First-principles data

Within hybrid DFT (HSE06), ordered In0.5Ga0.5As0.5Sb0.5 (No. 115) is found to have a calculated direct band gap of 0.215 eV.

CdZn3W4O16 (P2) (-1% biaxial strain in the (100) plane) was studied in hybrid DFT (HSE06), where its calculated direct band gap equals 4.459 eV.

geikielite (MgTiO3) (R-3) (-2.4% uniaxial strain along [1-100]) was studied in r²SCAN+D3(BJ), where its calculated direct band gap equals 4.028 eV. When unstrained MgTiO3 (R-3) is measured, the band gap is 3.7 eV (298 K).

Within PBE0, magnesium boron nitride (Mg3BN3) (No. 123) is found to have a calculated direct band gap of 2.204 eV.

Within DD-r²SCANH, Pb5S6Sn (No. 164) (on the lattice of Pb5SnSe6) is found to have a calculated direct band gap of 1.077 eV.

Within DFT (r2SCAN), At2CsFr (No. 123) (-0.8% biaxial strain in the (001) plane) is found to have a calculated direct band gap of 3.395 eV.

Within vdW-DF, AlAs5Ga2Y2 (No. 160) is found to have a calculated direct band gap of 0.677 eV.

Within r²SCAN+D3(BJ), ZrSSe (P21/m) (+1.5% biaxial strain in the (100) plane, other dimensions held) is found to have a calculated direct band gap of 1.134 eV.

Within DFT-PBEsol, Cu2GeMgSe4 (No. 121) (remark: doubtful: the gap is so narrow that the bands may be crossed or inverted) is found to have a calculated direct band gap of 0.098 eV.

Within LDA+SOC, CaLiP (No. 187) is found to have a calculated direct band gap of 1.243 eV.

Al2GaN3 (No. 44) was studied in DSH, where its calculated direct band gap equals 5.176 eV. In experiments on Al2GaN3 (alloy, P63mc), the band gap is 4.87 eV (film, optical transmittance and reflectance).

Within PBEsol+D3(BJ), BeGe2MgP4 (No. 82) is found to have a calculated direct band gap of 1.306 eV.

GaISe (No. 12) (on the lattice of AlSeI) was studied in HSE06+D3, where its calculated direct band gap equals 2.089 eV.

Within HISS, Ba2ZnTe2F2 (P-4m2) (+1.12% shear strain between [001] and [100]) is found to have a calculated direct band gap of 2.702 eV.

Within r²SCAN+rVV10, AsGa3N2 (No. 36) is found to have a calculated direct band gap of 1.713 eV.

Cs2SrOsO6 (Fm-3m) was studied in DFT-PBEsol, where its calculated direct band gap equals 1.193 eV.

Within hybrid DFT (HSE06), AlGe2Sb (No. 122) (+1.6% biaxial strain in the (001) plane) is found to have a calculated direct band gap of 0.664 eV, an energy difference ΔE with respect to the unstrained lattice of 4.279 meV/atom and an avg. in-plane stress (+ = tension) of 1.587 GPa.

Within SCAN, AlB6N4P3 (No. 160) (+3% biaxial strain in the (0001) plane) is found to have a calculated direct band gap of 0.896 eV.

Within hybrid DFT (HSE06), ordered AlP0.5As0.25Sb0.25 (No. 38) is found to have a calculated direct band gap of 1.266 eV.

Within DD-PBE0, ordered Sc0.25Al0.75N (No. 38) is found to have a calculated direct band gap of 4.603 eV.

Within DFT (LDA), RbKSeS (P3m1) (on the lattice of CsKSeS) is found to have a calculated direct band gap of 0.827 eV.

strontium telluride (SrTe) (No. 194) was studied in r²SCAN+D3(BJ), where its calculated direct band gap equals 2.494 eV. When SrTe (Fm-3m) is measured, the smallest direct gap is 3.6 eV (optical spectroscopy).

Within evGW0@r²SCAN, ordered In0.25Ga0.25Al0.5P (No. 111) is found to have a calculated direct band gap of 2.311 eV.

ordered AlP0.8As0.2 (No. 119) (at 4 GPa) was studied in hybrid DFT (HSE06), where its calculated direct band gap equals 2.281 eV.

Within HSE03, NaNbS2 (No. 187) is found to have a calculated direct band gap of 1.677 eV.

Within evGW0@r²SCAN, BeHg3S3Te (No. 160) is found to have a calculated direct band gap of 1.247 eV.

Within GW (G0W0 from r²SCAN), AsSbSr3 (No. 59) (on the lattice of Sr3AsBi) is found to have a calculated direct band gap of 1.669 eV.

S5SnTeZr2 (No. 1) was studied in SOGGA, where its calculated direct band gap equals 0.652 eV.

AuIrS2 (No. 166) was studied in r²SCAN0, where its calculated direct band gap equals 3.453 eV.

AsO5Ta (No. 129) (on the lattice of TaPO5) was studied in hybrid DFT (HSE06), where its calculated direct band gap equals 6.395 eV.

NaPN2 (I-42d) (on the lattice of CuPN2) was studied in hybrid DFT (HSE06), where its calculated direct band gap equals 5.974 eV.

Within TPSSh, AlBP2 (No. 115) is found to have a calculated direct band gap of 1.428 eV.